Calculated properties

[DFT (r2SCAN)] Y₂CuO₂ (yttrium copper oxide) [I4/mmm] (remark: without LO-TO splitting): highest-frequency Γ mode without LO–TO splitting = 539 cm^-1
[HISS] TaRuNiAl [F-43m] (remark: without LO-TO splitting): highest-frequency Γ mode without LO–TO splitting = 301 cm^-1
[LC-ωPBE] NaPbIrH6 [F-43m] (remark: without LO-TO splitting): highest-frequency Γ mode without LO–TO splitting = 2087 cm^-1
[MACE-MPA-0+D3(BJ) (machine-learned potential)] BiSBr [P21/m], -1.6% biaxial strain in the (100) plane (remark: without LO-TO splitting): highest-frequency Γ mode without LO–TO splitting = 272 cm^-1; vs observed: BiSBr (Pnma): highest zone-centre phonon = 287 cm⁻¹ (at room temperature, by Raman spectroscopy, on crystals)